Simulation summary

Calculations on PdNiSrSi (space group P-3m1) with hybrid DFT (HSE06) yield a calculated band-gap energy of 0.00 eV.

Calculations on BiInTlH (space group P3m1) with hybrid DFT (HSE06) yield a calculated min. direct gap of 1.088 eV.

With DFT (PBEsol), we obtain for PbPd8Mg6As (space group P2/m) a ΔE_f of -0.60 eV atom⁻¹.

Calculations on ZnCd3S4 (space group R-3m) with SevenNet-l3i5 (machine-learned potential) yield a volume of 19.8 Å3/atom.

Calculations on NiFe3Nb2 (space group R-3m) (spins up-up-down) with WC yield a calculated band-gap energy of 0.00 eV.

Calculations on GaGeP (space group P3m1) with HSE06+BSE yield an optical transition energy (median) of 4.019 eV.

With DFT (r2SCAN), we obtain for BaAs3 (space group C2/m) (-2% uniaxial strain along [001]) a distance from Ba to its farthest first-shell neighbor of 3.774 Å and a strain averaged over the two transverse directions of 0.520 %.

Calculations on Zr3SSe5 (space group Cm) with rev-vdW-DF2 yield a calculated min. direct gap of 0.489 eV.

With DFT (PBEsol), we obtain for NiV11 (space group Immm) (remark: without LO-TO splitting) a highest Γ-point phonon frequency of 307 cm^-1.

Calculations on Cr2Ti (space group Fd-3m) (+2.4% uniaxial strain along [111]) with PET-OMAD-S (machine-learned potential) yield a volume of 13.1 Å3/atom. Experimentally, unstrained Cr2Ti (P63/mmc) has a volume of 14.05 Å³/atom (diffraction).

Calculations on SiTe2 (space group Pa-3) with HISS (remark: doubtful: it includes the strain energy of another functional's geometry) yield an energy difference ΔE with respect to the octahedral 1T phase of 254.1 meV/atom.

Calculations on Ca2Ag4Zn3Ga (space group P-4m2) with MACE-MPA-0 (machine-learned potential) (remark: without LO-TO splitting) yield a highest Γ-point phonon frequency of 180 cm^-1.

Calculations on ZnSn2Pb3S6 (space group C2/m) with PET-OMAD-S (machine-learned potential) yield a ΔE_f of -0.50 eV atom⁻¹.

Calculations on Ga4CoRhSc2 (space group Amm2) with DFT (PBEsol) yield a ΔE_f of -0.68 eV atom⁻¹.

With HSEsol+SOC, we obtain for MoWNbSe6 (space group P3m1) a calculated band-gap energy of 0.00 eV.

Calculations on Bi2Mn3Sr2O2 (space group I4/mmm) (spins ferromagnetic) with SOGGA11 yield a magnetization M of 0.93 Bohr magnetons per atom.

With HSE06+BSE, we obtain for Y4CaSrO8 (space group F-43m) a refractive index at λ = 589 nm from the Bethe–Salpeter equation of 1.986.

With PET-OMat-S (machine-learned potential), we obtain for Ni2Fe5Mn (space group P4/mmm) a B_0 of 136 GPa.

With DFT (PBEsol), we obtain for SnGeSi7C3 (space group Cm) a calculated band-gap energy of 0.00 eV.

Calculations on BaSiN2 (space group I-42d) with MACE-MPA-0 (machine-learned potential) yield a C44 of 39.47 GPa, a ν (Hill average) of 0.334, a polycrystalline P-wave velocity of 5.739 km s⁻¹, a polycrystalline shear wave velocity of 2.866 km s⁻¹ and a Θ_D (elastic) of 391.3 K.

With MACE-MPA-0 (machine-learned potential), we obtain for CoAgCu3 (space group R3m) a volume of 13.2 Å3/atom.

Calculations on Ni6Pd2Pt (space group C2/m) with EAM (force field) yield a volume of 12.2 Å3/atom.

Calculations on Ag5Mn3 (space group P2/m) with DFT (PBEsol) yield a near-Fermi-level density of states (DOS, window half-width ≈ 0.4 eV) of 0.743 states/eV per atom, a G_VRH of 36.01 GPa, a VRH Young's modulus of 97.45 GPa, a largest single-site spin moment (m_max) of 3.986 μ_B, a ν (Hill average) of 0.353 and a polycrystalline P-wave velocity of 4.132 km s⁻¹.

Calculations on BeSiSb2 (space group Amm2) with hybrid DFT (HSE06) (remark: doubtful: it includes the strain energy of another functional's geometry) yield a ΔE vs. I-42d order of 65.22 meV/atom.